SevenNet-0 (machine-learned potential) gives TlK2Cl3 [#71] a K0 of 16 GPa.

MACE-MPA-0 (machine-learned potential) predicts that RhKO2 [#160] has a lowest optical-branch frequency at the BZ center (negative for an imaginary mode) of 96.13 cm^-1.

optB86b-vdW gives InGeS3 [#12] (remark: doubtful) a hole eff. mass (directional harmonic avg.) of 0.807 mₑ.

LDA predicts that MnLaSi3 [#42] has a N(E) within ~0.4 eV of EF of 0.633 states/eV per atom.

MACE-MPA-0 (machine-learned potential) gives Ta2LuGe2 [#139] a C11 of 152.5 GPa, a C12 of 173.9 GPa, a C13 of 101.8 GPa, a C33 of 239.5 GPa and a C44 of 62.74 GPa.

HSE06 gives ordered Ga0.25Al0.75P0.25As0.75 [#38] (+3% biaxial strain in the (001) plane, other dimensions held) a calculated band gap of 1.66 eV.

PET-MAD-S 1.6 (machine-learned potential) predicts that Zr3Rh2AuAl3 [P-62m] has an enthalpy of formation of -0.84 eV per atom.

HSE06 predicts that CdCu2SiSeTe3 [#8] has an enthalpy of formation of -0.36 eV per atom.

r2SCAN gives AgCu3Nb2 [#187] a N(E) within ~0.4 eV of EF of 0.355 states/eV per atom, an ω_max(Γ) of the simulation cell of 262.5 cm^-1 and an alloy formation enthalpy from the P6/mmm parent compounds NbCu2 and NbAg2 of 42.95 meV/atom.

HSE06+D3(BJ) predicts that BiIn4Sb3S4 [#1] has a calculated band gap of 1.21 eV.

PBEsol predicts that Li5YF8 [#119] (remark: without LO-TO splitting) has a maximum zone-center phonon frequency (no LO-TO splitting) of 544 cm^-1.

LDA predicts that BiLi4K2As [#25] (remark: doubtful: the gap is so narrow that the bands may be inverted) has a hole eff. mass (directional harmonic avg.) of 0.171 mₑ.

WC predicts that CuSr2O2F2 [#139] has a V/N of 14.1 Å³ per atom.

rSCAN predicts that AuPtNb2 [#123] (remark: doubtful) has a N(E) within ~0.2 eV of EF of 0.624 states/eV per atom and an average Fermi velocity of 4.801 10⁵ m/s.

LDA gives In2Zn3Te2 [#166] (on the lattice of Ni3In2Te2) a calculated band gap of 0.00 eV.

r2SCAN gives AgCo2Zr2 [#71] (+1.5% biaxial strain in the (001) plane, other dimensions held) an average distance from each atom to its closest neighbor of 2.470 Å, a shortest Ag–X distance (X in the first shell) of 2.678 Å and a first-shell Ag bond distance (max.) of 2.678 Å.

MACE-MPA-0 (machine-learned potential) gives Al2Sc6O [#225] a polycrystalline P-wave velocity of 6.357 km/s, a transverse sound velocity vt of the polycrystalline aggregate of 3.716 km/s and a Debye temperature from elastic constants of 457.5 K.

PET-MAD-S 1.6 (machine-learned potential) gives MgSrF2 [R-3m] a K0 of 45 GPa.

HSE06 predicts that Al2MgB6 [#166] (remark: doubtful: it includes the strain energy of another functional's geometry) has an enthalpy of formation of -0.12 eV per atom.

r2SCAN gives K2NaAuF6 [Fm-3m] a V/N of 15.8 Å³ per atom.

r2SCAN+SOC gives HfZr2 [P6/mmm] (-1.5% biaxial strain in the (0001) plane) a N(E) within ~0.2 eV of EF of 0.671 states/eV per atom, an average Fermi velocity of 4.046 10⁵ m/s, an E_strained − E_unstrained of 7.871 meV/atom and a mean biaxial stress (tension positive) of -3.787 GPa.

HSEsol gives ordered Rb2Sr2As0.5P0.5Bi [#107] an effective mass of electrons of 0.20 mₑ.

HSE06+D3(BJ) predicts that Bi2Se5 [C2/m] has a N(E) within ~0.2 eV of EF of 0.033 states/eV per atom.

LDA predicts that Nb3V2Ge [Cmmm] (remark: doubtful: it includes the strain energy of another functional's geometry) has an alloy formation enthalpy from the Cmmm parent compounds V5Ge and Nb5Ge of 60.17 meV/atom.

vdW-DF-C09 gives Y3LaO6 [#146] (remark: doubtful: it includes the strain energy of another functional's geometry) an enthalpy of formation of -3.80 eV per atom.

PET-OMAD-S (machine-learned potential) predicts that LiCsTeBr5Cl [#1] has a G_VRH of 4.44 GPa, a VRH-averaged elastic modulus E of 11.76 GPa, an ω_max(Γ) of the simulation cell of 273.5 cm^-1, an alloy formation enthalpy from the P312 parent compounds CsLiTeCl6 and CsLiTeBr6 of -1.096 meV/atom, a VRH Poisson's ratio of 0.325 and a polycrystalline P-wave velocity of 2.201 km/s.

PBEsol predicts that Be3Cd2S3Se2 [#160] has a C13 of 43.73 GPa, a C33 of 170.0 GPa, a C44 of 27.08 GPa, a VRH Poisson's ratio of 0.299, a polycrystalline P-wave velocity of 5.011 km/s and a transverse sound velocity vt of the polycrystalline aggregate of 2.682 km/s.

PBEsol gives AgNb2 [#69] a N(E) within ~0.2 eV of EF of 0.663 states/eV per atom, an average Fermi velocity of 4.671 10⁵ m/s, a G_VRH of 58.81 GPa, a VRH-averaged elastic modulus E of 157.4 GPa, a VRH Poisson's ratio of 0.339 and a polycrystalline P-wave velocity of 5.035 km/s.

r2SCAN gives iron dinitride (FeN2) [#58] (remark: doubtful: it relaxed to a cell whose proportions differ from the given one's by over 8%) a net magnetic moment μ of 0.63 μB/atom.

SevenNet-0 (machine-learned potential) predicts that MgPO3 [#148] has a C11 of 155.7 GPa, a C12 of 194.6 GPa, a C13 of 95.90 GPa, a C33 of 227.8 GPa and a C44 of -15.16 GPa.

r2SCAN predicts that α-quartz silica [#154] (remark: without LO-TO splitting) has a maximum zone-center phonon frequency (no LO-TO splitting) of 1163 cm^-1. In the lab, SiO2 (P3221) shows a highest zone-centre phonon of 1157 cm⁻¹ (1.5 K, infrared reflectivity fit).

r2SCAN predicts that Sn2Cu2Co [#156] (at 16 GPa) has a lowest optical-branch frequency at the BZ center (negative for an imaginary mode) of 117.1 cm^-1.